Calculated properties

r2SCAN+U gives La7Mo7O30 (space group R-3) a computed direct band gap of 1.12 eV.
HSE06 predicts that Dy3BiO3 (space group C2/m) (remark: 4f levels left out) has a computed direct band gap of 1.07 eV and a computed band gap including spin-orbit coupling of 0.64 eV.
HSE06 gives Ba₃SbP (space group P2₁/c, #14) a computed direct band gap of 1.36 eV and a computed band gap including spin-orbit coupling of 1.28 eV.
When WSi2 (hexagonal, P6222) is measured, the band gap is 0.4 eV (film, thermal gap from intrinsic region above 800 K, metastable phase, sheet resistivity vs temperature). HSE06 gives hexagonal WSi2 (space group P6222) a computed direct band gap of 1.14 eV and a computed band gap including spin-orbit coupling of 0.40 eV.
When Ca3Ti2O7 (Cmc21) is measured, the band gap is 3.94 eV (single crystal, 300 K, optical absorption). HSE06 gives Ruddlesden-Popper Ca₃Ti₂O₇ a computed direct band gap of 4.10 eV.
HSE06 predicts that Sr₂BeO₃ (space group Cmce, #64) has a computed direct band gap of 5.67 eV.
HSE06 predicts that Ba₂VO₄ (space group P2₁/c, #14) has a computed direct band gap of 2.57 eV, a crystal density of 5.32 g/cm^3 and an E_hull (compound itself excluded from the hull) of -26 meV per atom.
HSE06 predicts that BeZnGe₂As₄ (space group I4̄2m, #121) has a computed direct band gap of 0.73 eV and a computed band gap including spin-orbit coupling of 0.35 eV.
HSE06 gives Sr₂CeNb₂N₆ (space group I4/mmm, #139) a computed direct band gap of 1.89 eV, a computed band gap including spin-orbit coupling of 1.61 eV, a crystal density of 6.01 g/cm^3 and an E_hull (compound itself excluded from the hull) of -68 meV per atom.
Experiment gives SrCu2O2 (I41/amd) an optical gap of 3.34 eV (at an unstated temperature, by spectroscopic ellipsometry, on a polycrystal), an optical gap of 3.3 eV (tetragonal, direct, approximate) and a density of 5.51 g/cm³ (single crystal, direct density measurement). HSE06 predicts that SrCu2O2 (space group I41/amd) has a computed direct band gap of 3.23 eV, a computed band gap including spin-orbit coupling of 3.17 eV, a crystal density of 5.54 g/cm^3 and an E_hull (compound itself excluded from the hull) of -8 meV per atom.
In the lab, CsYCdSe3 (Cmcm) shows an optical gap of 2.54 eV (for light along the 11.1 Å axis, at an unstated temperature, by optical absorption, on a single crystal). r2SCAN+rVV10 predicts that CsYCdSe3 (space group Cmcm) has a computed direct band gap of 2.68 eV.
HSE06 predicts that BiTeS (space group P2₁/c, #14) has a computed direct band gap of 0.67 eV and a computed band gap including spin-orbit coupling of 0.00 eV.
HSE06 predicts that CsNaTiO₃ (space group Cmcm, #63) has a computed direct band gap of 5.30 eV, a computed band gap including spin-orbit coupling of 5.24 eV, a crystal density of 4.37 g/cm^3 and an E_hull (compound itself excluded from the hull) of 12 meV per atom.
HSE06 gives K2Cu2GeSe4 (space group Ibam) a computed direct band gap of 1.82 eV and a computed band gap including spin-orbit coupling of 1.73 eV.
HSE06 predicts that HfZr₂N₄ (space group Pnma, #62) has a computed direct band gap of 1.98 eV and a computed band gap including spin-orbit coupling of 1.98 eV.
HSE06 gives CaCd3O4 (space group Cmmm) a computed direct band gap of 1.59 eV.
HSE06 gives PbNiIO₆ (space group P312, #149) a computed direct band gap of 1.95 eV, a crystal density of 6.62 g/cm^3 and an E_hull (compound itself excluded from the hull) of 1 meV per atom.
HSE06 predicts that yavapaiite-type BaGe(PO4)2 (space group C2/m) has a computed direct band gap of 6.65 eV and a computed band gap including spin-orbit coupling of 6.54 eV.
HSE06 predicts that GaSbO4 (space group Cmmm) has a computed direct band gap of 3.05 eV.
HSE06 gives BiSnSe₂F (space group P4/nmm, #129) a computed direct band gap of 1.21 eV and a computed band gap including spin-orbit coupling of 0.56 eV.
HSE06 predicts that Sr2MgH6 (space group P-3m1) has a computed direct band gap of 4.15 eV and a computed band gap including spin-orbit coupling of 3.72 eV.
HSE06 gives Tl₂CdCl₈ (space group C2/m, #12) a computed direct band gap of 3.09 eV and a computed band gap including spin-orbit coupling of 3.05 eV.
HSE06 gives BeGa₂GeN₄ (space group I4̄2m, #121) a computed direct band gap of 3.85 eV and a computed band gap including spin-orbit coupling of 3.84 eV.
HSE06 gives Pb₂Te₃O₈ (space group Cmcm, #63) a computed direct band gap of 4.09 eV.